Benchmark for MgCe2Ni2 (P4/mbm)

Lattice constant c: lab: 3.767 Å (X-ray diffraction) | calculated: GGA-PBEsol 3.537 Å
Lattice constant a: lab: 7.596 Å (X-ray diffraction) | calculated: GGA-PBEsol 7.446 Å